Computed values

According to r2SCAN, Mn2PCl (Cm) (+1.2% biaxial strain in the (001) plane) has a net magnetic moment of 0.00 μB/atom.
Measurements on SrTiO3 (Pm-3m) find a Poisson's ratio of 0.232 (bulk), a longitudinal speed of sound of 8.029 km/s (perovskite, 298 K, Hill average of single-crystal elastic constants, ultrasonic pulse), a transverse speed of sound of 4.778 km/s (perovskite, cubic, 298 K, Hill average of single-crystal constants, ultrasonic pulse) and a Debye temperature of 515 K (from heat capacity below 9 K, on a single crystal). At the rigid-ion Morse (force field) level, cubic SrTiO3 (Pm-3m) (started as Pmmm) shows a Poisson's ratio (Hill average) of 0.261, a longitudinal speed of sound in a polycrystal of 7.676 km/s, a transverse speed of sound in a polycrystal of 4.368 km/s and an elastic Debye temperature of 630.2 K.